PBE+SOC gives NaBrF₂ (R3̄m, No. 166) an electron effective mass of 1.13 electron masses.

r2SCAN meta-GGA gives BaC₂ (P6/mmm, No. 191) (remark: doubtful) a mean distance to the nearest neighbour of 2.140 Å, a lattice constant a of 3.006 Å and a mean distance from the C site to its 3 nearest neighbours of 1.736 Å.

DFT (PBEsol) predicts that Ba₂La₂MnO₆ (I4/mmm, No. 139) (-1.5% [110] uniaxial strain, lateral dimensions fixed) (remark: doubtful) has a density of states within about 0.4 eV of the Fermi level of 0.204 states/eV per atom and a spin polarisation near the Fermi level of -36.58 %.

DFT (PBE) predicts that Si3GePd2 (F222) has a density of states within about 0.2 eV of the Fermi level of 0.405 states/eV per atom.

DFT (PBE) predicts that MgGa2S2Se2 (C2) (+2.25% biaxial strain in the (001) plane, other dimensions held) has an energy relative to the unstrained cell of 6.818 meV/atom and a mean in-plane stress, positive in tension of 1.829 GPa.

DFT (PBE) gives Nb₄C₃Ge (P6₃/mmc, No. 194) a theoretical band gap of 0.00 eV.

PET-MAD-S 1.6 (machine-learned potential) predicts that MgScPtSi (P6₃mc, No. 186) has a volume of 17.5 Å³ per atom.

DFT (PBE) predicts that Ta₂O₅ (Cmmm, No. 65) (biaxially strained by +4.5% in the (001) plane, cell otherwise fixed) (remark: doubtful) has an electron effective mass of 0.44 electron masses.

MACE-MPA-0 (machine-learned potential) predicts that ordered Ga₀.₅Al₀.₅N (I4₁/amd, No. 141) has a volume of 9.1 Å³ per atom.

vdW-DF-C09 predicts that Ta3NbN4O4 (Cm) (+3% biaxial strain in the (001) plane) has an energy relative to the unstrained cell of 34.01 meV/atom and a mean in-plane stress, positive in tension of 12.95 GPa.

PET-OMAD-S+D3(BJ) (machine-learned potential) gives Al₃B₃N₄As₂ (P3m1, No. 156) a formation energy of -0.13 eV per atom.

DFT (PBEsol) gives Ga₂AlSb₃ (I4̄m2, No. 119) a bulk modulus of 52 GPa.

MACE-MPA-0 (machine-learned potential) gives ZrNbCSi (R3m, No. 160) an elastic constant C44 of 64.08 GPa, a Poisson's ratio (Hill average) of 0.318, a longitudinal speed of sound in a polycrystal of 6.143 km/s, a transverse speed of sound in a polycrystal of 3.177 km/s and an elastic Debye temperature of 426.3 K.

PET-MAD-S 1.6+D3(BJ) (machine-learned potential) predicts that Ga4P3Sb (Amm2) has a formation energy of -0.37 eV per atom.

DFT-LDA gives a 2D form of PbHfNP (biaxially strained in plane by -1.5%) a density of states within about 0.2 eV of the Fermi level of 0.483 states/eV per atom.

DFT-LDA predicts that VCl₂Br₂ (Cm, No. 8) (P = 3 GPa) has a magnetic moment of 0.20 μB per atom.

CHGNet 0.3.0 (machine-learned potential) predicts that Co₂PF (R3̄m, No. 166) (remark: doubtful: it relaxed to a cell whose proportions differ from the given one's by over 8%) has a volume of 11.0 Å³ per atom.

DFT (PBE) predicts that TaVO₅ (Pm, No. 6) (P = 20 GPa) (remark: doubtful) has an electron effective mass of 0.88 electron masses.

r2SCAN meta-GGA predicts that CoNiTe2 (P-3m1) has a density of states within about 0.2 eV of the Fermi level of 0.678 states/eV per atom and a mean Fermi velocity of 3.578 10⁵ m/s.

HSE06@PBE gives ilmenite-type MgGeO3 (R-3) a theoretical band gap of 5.37 eV. Experiment gives MgGeO3 (Pbca) an optical gap of 5.68 eV (polycrystal, 295 K, diffuse reflectance).

r2SCAN meta-GGA gives ordered Sn₁.₅Ge₀.₅SiN₄ (Pm, No. 6) (biaxial ε∥ = -0.75%, (100) plane) an electron effective mass of 0.27 electron masses.

r2SCAN meta-GGA predicts that CdPb₃Te₄ (Pm3̄m, No. 221) (biaxial ε∥ = +1.6%, (001) plane) has a theoretical band gap of 0.00 eV.

MACE-MPA-0 (machine-learned potential) gives ordered NiPtGe₀.₅Si₁.₅ (Pm, No. 6) (under uniaxial strain of +1.6% in the [010] direction) a volume of 14.3 Å³ per atom.

DFT (PBE) predicts that AgAlO2 (R3m) (at 1.5 GPa) has a volume of 11.0 Å³ per atom. In the lab, AgAlO2 (P63/mmc) at ambient pressure shows a volume of 11.09 Å³/atom (diffraction).